formula	space group	case	functional	remark	result	experiment
CF4	C2/c	-	r2SCAN+D3(BJ)	doubtful	cell volume per atom 13 Å^3/atom	volume 13.32 Å³/atom (diffraction)
Pb₉Sb₈S₂₁	C2/c	+1.12% shear strain between [100] and [010]	r2SCAN	-	calculated direct gap Eg,dir 1.857 eV	unstrained Pb9Sb8S21 (C2/c): band gap 1.5 eV (powder, diffuse reflectance absorption edge)